Calculations on K₂SrCd₂S₄ [C2/m] with HSE06 hybrid DFT yield a density of 3.417 g/cm³, a mean distance to the nearest neighbour of 2.748 Å, a lattice constant a of 16.18 Å, a lattice constant b of 4.229 Å, a lattice constant c of 7.875 Å and a β of the conventional cell of 110.6 °. Calculations on PtTiCuAl [P4₂/mmc] with DFT (PBEsol) yield a density of 9.928 g/cm³, a mean distance to the nearest neighbour of 2.635 Å, a lattice constant a of 4.124 Å, a lattice constant c of 6.559 Å and a mean distance from the Ti site to its 12 nearest neighbours of 2.728 Å. With r2SCAN meta-GGA, we obtain for Zn2PbSiSbP3 [P1] a density of 5.184 g/cm³, a mean distance to the nearest neighbour of 2.379 Å, a lattice constant a of 5.711 Å, a lattice constant b of 5.726 Å, a lattice constant c of 6.948 Å and a mean distance from the Pb site to its 4 nearest neighbours of 2.677 Å. With r2SCAN meta-GGA, we obtain for VCr₂ [Fd-3m] a density of 6.952 g/cm³, a mean distance to the nearest neighbour of 2.492 Å, a lattice constant a of 6.665 Å and a mean distance from the V site to its 16 nearest neighbours of 2.794 Å. With r2SCAN meta-GGA, we obtain for TiPdCoGa [F-43m] a density of 8.476 g/cm³, a mean distance to the nearest neighbour of 2.621 Å, a lattice constant a of 6.053 Å and a mean distance from the Co site to its 8 nearest neighbours of 2.621 Å. With r2SCAN meta-GGA, we obtain for MoW₂ [Cmme] a density of 16.22 g/cm³, a mean distance to the nearest neighbour of 2.735 Å, a lattice constant a of 3.164 Å, a lattice constant b of 4.477 Å, a lattice constant c of 13.40 Å and a mean distance from the Mo site to its 14 nearest neighbours of 2.918 Å. With r2SCAN meta-GGA, we obtain for selenium trioxide (SeO₃) [P6₃22] a density of 5.746 g/cm³, a mean distance to the nearest neighbour of 1.833 Å, a lattice constant a of 4.510 Å, a lattice constant c of 4.166 Å and a mean distance from the Se site to its 6 nearest neighbours of 1.833 Å. When SeO3 (tetragonal, P-421c) is measured, the density is 3.44 g/cm³ (298 K). With r2SCAN meta-GGA, we obtain for barium zinc tungstate (Ba₂ZnWO₆) [Fm-3m] a density of 7.672 g/cm³, a mean distance to the nearest neighbour of 2.138 Å, a lattice constant a of 8.126 Å and a mean distance from the Zn site to its 6 nearest neighbours of 2.135 Å. As measured, it has a = 8.118 Å (powder XRD).